formula, symmetry, system, functional, remark, work function [eV], experimental value
(110)-oriented bcc wolfram surface, -, film 13.4 angstroms in thickness, RPBE, -, 4.7, "work function 5.18 eV (single crystal, (110) face, extrapolated to 0 K from 1845-2136 K, thermionic)"
(010)-oriented MnP-type palladium monogermanide surface, #62, film 7.0 angstroms in thickness, PBEsol, -, 4.6, -
gallium monophosphide, -, "(0001)-cut slab, approximately 13 Å thick, with In on the outermost Ga sites", r2SCAN, -, 5.0, -
(010)-oriented NbO₄Ti surface, #65, film 10.2 angstroms in thickness, PBE, -, 4.3, -
NiAs-type MnSb, P63/mmc, "(10-10) surface, 7.1 Å film", PBE, -, 4.7, -
(111)-oriented body-centered cubic elemental potassium surface, -, film 12.1 angstroms in thickness, revPBE, -, 0.9, "K (Im-3m): work function 2.28 eV (298 K, photoemission)"
(001)-oriented GaS₈W₄ surface, #216, film 14.7 angstroms in thickness, PBEsol, -, 4.6, -
(111)-oriented AuCd₃ surface, #221, film 7.4 angstroms in thickness, revPBE, -, 4.1, -
Ge₂SbScSe₅, -, "Sn-on-Sb substitution (SnSb) in a sheet, 1/4 substitution", PBEsol, doubtful, 6.3, -
(111)-oriented L12 InLa₃ surface, #221, film 5.9 angstroms in thickness, PBEsol, -, 2.5, -
FeCl2, R-3m, "sheet, 1 layer", PBE, -, 5.4, -
YSc4N5, C2/m, "(100) surface, 4.7 Å film", PBE, -, 3.8, -
tetragonal WSi2, I4/mmm, "(110) surface, 11.3 Å film", AM05, -, 4.3, WSi2 (I4/mmm): work function 4.62 eV
NiSb2, Pnnm, "(010) surface, 9.6 Å film", LDA, -, 4.8, -
2H-NbS2, P63/mmc, "sheet, 2 layers", r2SCAN, -, 6.2, -
(101̄0)-oriented Hf₂N₃Ti surface, #164, film 10.8 angstroms in thickness, PBEsol, -, 4.0, -
(001)-oriented bcc elemental iron surface, -, film 14.2 angstroms in thickness, PBE, -, 3.9, work function 4.67 eV ((001) face)
AsS₆TaV₂, #8, "2D slab, 2-layer-thick film", rev-vdW-DF2, doubtful, 3.7, -
(110)-oriented CdIn surface, #129, film 8.9 angstroms in thickness, PBE+D3, -, 4.0, -
ordered Al₀.₅Ga₀.₅Te, -, "Pb-on-Ga substitution (PbGa) in a sheet, x_Pb = 12.5%", r2SCAN, -, 4.3, -
Hf2CN, P4/mmm, "(110) surface, 4.6 Å film", PBE, -, 2.4, -
(110)-oriented MnP₄Rh surface, #10, film 4.8 angstroms in thickness, r2SCAN, doubtful, 4.9, -
As₂CaCo₂, -, "(101)-cut slab, thickness t ≈ 7 Å (ordered-cell indices), P substitution at the outermost As sites", PBEsol, -, 4.5, -
FeB-type TiSi, Pnma, "(100) surface, 6.5 Å film", PBEsol, -, 3.0, -